DFT results

r²SCAN predicts that Pd5ZnAl2 (Pbam) has a volume of 14.2 Å³/atom. r²SCAN gives Mg2RhAl4Ge2 (I4/mmm) a volume of 17.8 Å³/atom. r²SCAN+rVV10 predicts that InS (R3m) has a volume of 26.3 Å³/atom. In the lab, InS (Pnnm) shows a volume of 23.29 Å³/atom (diffraction). r²SCAN predicts that CoIr3 (P4/mmm) has a volume of 13.4 Å³/atom. r²SCAN+U gives NaCoFeF6 (P-31c) a volume of 12.8 Å³/atom. r²SCAN gives CaIr3Ga4 (P4/mmm) a volume of 17.9 Å³/atom. r²SCAN gives Sr2MgAg4Ge3 (P-4m2) a volume of 22.1 Å³/atom. r²SCAN+rVV10 gives KZn2Br5 (P21/m) a volume of 30.5 Å³/atom. r²SCAN predicts that La8In2Ga (Immm) has a volume of 32.7 Å³/atom. r²SCAN+rVV10 predicts that Rb2BeCl4 (P21/m) has a volume of 27.2 Å³/atom. r²SCAN predicts that CsCuHfS3 (Cmcm) has a volume of 23.8 Å³/atom. r²SCAN gives Zr2VPd9 (P4/mmm) a volume of 15.6 Å³/atom. r²SCAN gives Ag2CuGaF6 (P21/c) a volume of 12.7 Å³/atom. r²SCAN+U predicts that CaCuP4O12 (C2/c) has a volume of 12.7 Å³/atom. r²SCAN gives Li2PbMg3O6 (C2/m) a volume of 9.9 Å³/atom. r²SCAN predicts that Ca4YPd5 (P4/mmm) has a volume of 21.6 Å³/atom. r²SCAN gives MgRh3In2 (P-3m1) a volume of 15.9 Å³/atom. r²SCAN predicts that Hg2(HF2)F3 (Cmcm) has a volume of 17.9 Å³/atom. r²SCAN gives YInTeO6 (P-31c) a volume of 13.2 Å³/atom. r²SCAN gives MnRhGa2 (P4/mmm) a volume of 13.9 Å³/atom. r²SCAN+rVV10 gives C10H13BiI2O2 (C2/c) a volume of 12.4 Å³/atom. r²SCAN+rVV10 predicts that ordered Rb0.5Na0.5NH2 (Pnma) has a volume of 11.9 Å³/atom. r²SCAN+rVV10 gives Y3Ag4AlS8 (C2/m) a volume of 20.6 Å³/atom. r²SCAN+rVV10 gives C18H14BrNO2 (P-1) a volume of 10.0 Å³/atom.